Calculated properties

1. W₄Ni (I4/m): SevenNet-l3i5 (machine-learned potential) elastic stiffness coefficient c44 100.5 GPa, ν_VRH 0.375, longitudinal wave velocity of the polycrystalline aggregate 4.554 km s⁻¹, transverse sound velocity v_t of the polycrystalline aggregate 2.035 km s⁻¹, θ_D from elastic constants 274.4 K
2. MgIn (C2/m): MS0 (remark: doubtful) average Fermi velocity 11.63 10⁵ m/s
3. carbon dioxide phase III: HISS calculated E_g 9.33 eV
4. MgZn₃Hg₂Te₆ (C2): PET-OMat-S (machine-learned potential) min. optical phonon freq. at Γ (imag. as negative) 24.41 1/cm
5. magnesium germanium nitride (R3̄m), +0.5% uniaxial strain along [1-100]: DD-r²SCANH calculated E_g 4.38 eV; vs measured: MgGeN2 (Pna21): band gap 4.28 eV (film, optical transmittance)
6. Lu6O3N2 (C2/m): GGA-PBEsol θ_D from elastic constants 385.3 K
7. Zn₆Se₅Te (P3̄m1): r²SCAN D(E) averaged from about 0.4 eV below to about 0.4 eV above E_F 0.164 states/eV per atom
8. TiMnS₈ (P422): MACE-MPA-0 (machine-learned potential) isotropic shear modulus μ (Hill approximation) 19.96 GPa, polycrystalline Young's modulus (Hill) 52.56 GPa, elastic stiffness coefficient c11 104.6 GPa, elastic stiffness coefficient c12 68.98 GPa, elastic stiffness coefficient c13 8.85 GPa, elastic stiffness coefficient c33 75.35 GPa
9. BaYSe₂F (P4/mmm): HSE E_f -2.79 eV atom⁻¹
10. Hf2CoIr2NiAl2 (P-4m2): GGA-PBEsol (remark: without LO-TO splitting) highest Γ-point phonon frequency 311 1/cm
11. C₂Cl₆Se (P2₁/m), at 3 GPa: B3LYP calculated smallest direct gap 2.785 eV
12. MnFe4Al3 (P4/mmm), -1% uniaxial strain along [001]: GGA-PBEsol (remark: doubtful) energy difference ΔE with respect to the unstrained lattice 0.747 meV per atom